According to DFT (r2SCAN), a neutral B interstitial in SrAu3In3 (Pmmn) (28-atom cell) has a maximum host-atom displacement Δr$_{max}$ of 0.547 Å.
At the DFT (r2SCAN) level, Mn3WO6 (R-3) (remark: not the ground state) shows a maximum spin magnetic moment on a single atom of 4.264 Bohr magnetons. When Mn3WO6 (Ni3TeO6-type, R3) is measured, the ordered moment is 4.2 μB (for Mn, 5 K, neutron powder diffraction).
According to DFT-LDA, an AuCsTe$_3$U(110) slab (Cmcm) (4.2 Å slab) has a maximum spin magnetic moment on a single atom of 2.108 Bohr magnetons.
According to PET-MAD-S 1.6 (machine-learned potential), K$_2$MgS$_3$SeZr (Pm) has a formation energy per atom of -1.71 eV/atom.
According to hybrid DFT (HSE06), a Zr atom occupying a La lattice site in lanthanum fluoride (P6$_3$/m) (1 in every 12 substituted) has a calculated max. energy gap near E$_F$ of 7.252 eV, a calculated electronic gap between occupied and empty levels of 1.934 eV, a net μ$_{spin}$ per cell of 1 Bohr magnetons and a maximum spin magnetic moment on a single atom of 0.649 Bohr magnetons. In the lab, undoped LaF3 (P-3c1) shows a band gap of 9.7 eV.
According to hybrid DFT (HSE06), Sr2TiRuO6 (Fm-3m) has a maximum spin magnetic moment on a single atom of 1.506 Bohr magnetons.
At the hybrid DFT (HSE06) level, AsGa$_3$In$_3$P$_5$ (Pm) shows a volume of 24.6 Å³ per atom.
According to DFT (r2SCAN), a magnesium orthosilicate(001) slab (Fddd) (10.8 Å slab) has a calculated bandgap of 4.09 eV. In the lab, bulk Mg2SiO4 (forsterite, Pnma) shows a band gap of 8.7 eV (300 K, normal-incidence specular reflectance).